Calculated properties

Crystal; Symmetry; System; Functional; Remark; Result; observed
grossular (Al₂Ca₃O₁₂Si₃); -; -; vdW-DF2; -; average volume per atom 11.0 A^3/atom; volume = 10.39 Å³/atom (298 K, diffraction)
BaMn₂P₂; I4/mmm; -; PBE+U; -; m_spin(Mn) 4.20 μ_B; ordered moment = 4.2 μB (ThCr2Si2-type tetragonal, powder, for Mn, neutron diffraction)
GeIn₂Li₂Se₆; Cc; on the r2SCAN+rVV10 structure; mBJ; -; calculated smallest direct gap 2.04 eV; band gap = 2.3 eV (powder)
B2 CoAl; Pm-3m; -; LAK; -; average volume per atom 12.0 A^3/atom; -
C₂GeTi₃ MAX phase; -; -; optB86b-vdW; -; ΔE_f -0.94 eV per atom; -
thortveitite-type manganous pyrophosphate; -; -; r2SCAN, with HSE06's ε∞; -; static dielectric constant 9.4; static permittivity = 7.34 (ceramic, microwave frequency)
γ-cuprous iodide; -; -; vdW-DF-cx; -; ΔE_f -0.09 eV per atom; formation enthalpy = -67.8 kJ/mol, or -0.351 eV/atom (298.15 K)
Cr7C3; Pnma; -; DFT (r2SCAN); -; ΔE_f 0.08 eV per atom; formation enthalpy = -149.2 kJ/mol (298 K, adiabatic oxygen combustion calorimetry)
KPb₂Cl₅ (potassium lead chloride); P2₁/c; -; vdW-DF3-opt2; it relaxed far from the starting structure; "cell parameter a 8.804 Å; length of lattice vector b 7.876 Å; unit-cell edge length c 12.441 Å; β 90.03 degrees"; -
orthorhombic perovskite strontium hafnate; Pnma; on the r2SCAN structure; TASK; -; calculated bandgap energy 5.56 eV; SrHfO3 (Pnma): band gap = 6.1 eV (film, spectroscopic ellipsometry)
CdEuGeSe₄; Ama2; -; vdW-DF-cx; -; average volume per atom 26.2 A^3/atom; -
P-phase NaNbO3; Pbcm; -; DFT (PBEsol); -; "cell parameter a 5.497 Å; length of lattice vector b 5.564 Å; unit-cell edge length c 15.473 Å"; a = 3.898 Å (perovskite, on the paper's own axes)
ThSi2-type barium digermanide; I4₁/amd; -; revPBE; -; calculated bandgap energy 0.00 eV; BaGe2 (orthorhombic, Pnma): band gap = 1.0 eV
orthorhombic silicon diselenide; -; -; PBE+D3; -; "cell parameter a 5.859 Å; length of lattice vector b 9.484 Å; unit-cell edge length c 5.838 Å"; a = 5.76, b = 6.03, c = 9.76 Å (diffraction, on the paper's own axes)
Li₂B₄O₇ (dilithium tetraborate); I4₁cd; -; vdW-DF3-opt2; -; average volume per atom 8.9 A^3/atom; volume = 8.89 Å³/atom (diffraction)
PtHg; P4/mmm; -; revPBE; -; "cell parameter a 3.050 Å; unit-cell edge length c 3.958 Å"; a = 2.971, c = 3.825 Å (diffraction)
Bi4Si3O12; I-43d; -; DFT (PBEsol); -; "rigidity modulus μ of the isotropic aggregate 53.0 GPa; E (polycrystalline average) 125 GPa; isotropic Poisson's ratio 0.180; elastic modulus C11 141 GPa; elastic modulus C12 27.0 GPa; elastic modulus C13 27.0 GPa"; -
Cr3C2; Pnma; -; revPBE+D3; -; "elastic modulus C33 548 GPa; elastic modulus C44 257 GPa; elastic modulus C66 272 GPa"; -
orthorhombic GeS; Pnma; on the r2SCAN+rVV10 structure; r2SCAN0; -; calculated smallest direct gap 2.49 eV; smallest direct gap = 1.6 eV (single crystal, room-temperature absorption)
spinel mercury chromium selenide; -; -; PBE+U; -; average volume per atom 23.7 A^3/atom; -
AlC₃Ta₄ MAX phase; -; -; revPBE+D3; -; bulk modulus 256 GPa; bulk modulus = 261 GPa (powder, anvil cell compression)
cubic perovskite barium iridate; -; -; rev-vdW-DF2; -; cell parameter a 4.035 Å; a = 4.101 Å (diffraction)
I₄STl₆; P4/mnc; -; vdW-DF3-opt2; -; average volume per atom 36.6 A^3/atom; volume = 36.69 Å³/atom (293 K, diffraction)
Ag₂I₄MoO₁₄; C2/c; -; revTPSS; -; calculated smallest direct gap 2.03 eV; -